Simulation summary

Compound  Space group  Case  lab value  Theory  Remark  Result
GeSiC₂  P3m1, no. 156  As_C defect (next to 3 Si), site fraction 1/18  -  r2SCAN+D3(BJ)  doubtful: it includes the strain energy of another functional's geometry  substitutional energy 2.01 eV
NiTiSi₂ (100)  Pmn2₁, no. 31  thickness t = 3.8 Å  -  DFT-r2SCAN  -  calculated energy gap 0.00 eV
Co₂Fe  -  thin film exposing the (0001) face, film thickness ~12 Å, {111}-oriented with respect to the parent cubic axes  -  DFT-PBEsol  -  unit cell dimension a 2.466 Å; ⟨dNN⟩ 2.453 Å; separation of the outermost nuclei along the surface normal 10.06 Å
Rh₂LiAs  Fm-3m, no. 225  Pt_Rh defect, site fraction 1/16  -  DFT-PBEsol  -  DOS near EF (about ±0.4 eV) 0.606 states/eV per atom
CdI₂  R-3m, no. 166  two-dimensional structure, number of layers: 1  -  PBE+D3(BJ)  -  energy of cleavage 0.22 J/m2
BiAs  R3m, no. 160  V_As× defect, 32 atoms per supercell  -  DFT-PBEsol  -  calculated occupied-unoccupied gap 0.000 eV
HInO2  Pmn21  -  -  LAK  doubtful: it includes the strain energy of another functional's geometry  E_f -1.71 eV/atom
V₂H  I4₁/amd, no. 141  Oᵢ× defect, 24 atoms per supercell  -  DFT-r2SCAN  -  DOS near EF (about ±0.4 eV) 0.539 states/eV per atom
Mo₃WSe₃Te₅  P3m1, no. 156  Bi_Te defect (site 1 of 5), site fraction 1/15  -  rev-vdW-DF2  -  substitutional energy 1.26 eV
Sb₂Se₃  Pnma, no. 62  -  volume 27.09 Å³/atom (diffraction)  PET-OMAD-S+D3(BJ) (machine-learned potential)  -  volume per atom 24.6 Å^3/atom
PbZnSc₂  P4/mmm, no. 123  -  -  DFT-PBEsol  -  unit cell dimension a 3.467 Å; unit cell dimension c 6.827 Å; ρ 7.337 g/cc; ⟨dNN⟩ 2.946 Å; minimum interatomic distance 2.901 Å
NiPt₂Fe  P4/mmm, no. 123  Ga_Ni defect, site fraction 1/8  -  DFT (LDA)  not the ground state  DOS near EF (about ±0.4 eV) 1.001 states/eV per atom; spin polarization ratio near the Fermi energy -43.72 %; maximum spin magnetic moment on a single atom 3.014 μB
Ga₅P₂As₃  Cm, no. 8  V_As× defect (site 1 of 2), supercell size: 30 atoms, reference: pure elements  -  DFT (LDA)  doubtful: it includes the strain energy of another functional's geometry  formation enthalpy 3.51 eV
orthorhombic MgSiN2  Pna21  (100) surface, 5.3 Å film  -  PBE+D3  -  electron affinity 2.16 eV
C49 ZrSi₂ (001)  -  thickness t = 9.2 Å  -  DFT-r2SCAN  -  DOS near EF (about ±0.2 eV) 0.366 states/eV per atom
PdBi  P6₃/mmc, no. 194  -  -  PET-MAD-S 1.6 (machine-learned potential)  -  E_f -0.30 eV/atom
NaCl-type SrS  -  -  volume 27.27 Å³/atom (diffraction)  MACE-MPA-0 (machine-learned potential)  -  volume per atom 27.8 Å^3/atom
HfW₃S₈  P-6m2, no. 187  Sc_W defect (site 2 of 2), site fraction 1/9  -  PBE+D3(BJ)  -  substitutional energy -0.56 eV
In2PAs  Cm  -  -  DFT-PBE  -  unit cell dimension a 22.31 Å; unit-cell parameter b 4.297 Å; unit cell dimension c 7.435 Å
beta-NaFeO2-type InLiSe₂ (010)  -  thickness t = 12.8 Å  bulk InLiSe2 (Pna21): band gap 2.86 eV  PBE0@PBE  -  calculated energy gap 3.33 eV
Co₂Ru (0001)  P-3m1, no. 164  thickness t = 6.2 Å  -  DFT (LDA)  -  calculated energy gap 0.00 eV
Be₄Ca₂As₃P  P1, no. 1  V_P× defect, 50 atoms per supercell  -  r2SCAN+rVV10  -  calculated largest energy gap near the Fermi level 1.231 eV; calculated occupied-unoccupied gap 0.000 eV
NiCo₄Si₁₀  C2/m, no. 12  -  -  DFT-PBE  -  DOS near EF (about ±0.4 eV) 0.289 states/eV per atom
Zr3Se2S4  P-1  sheet, 1 layer  -  r2SCAN+D3(BJ)  -  ionization potential 6.47 eV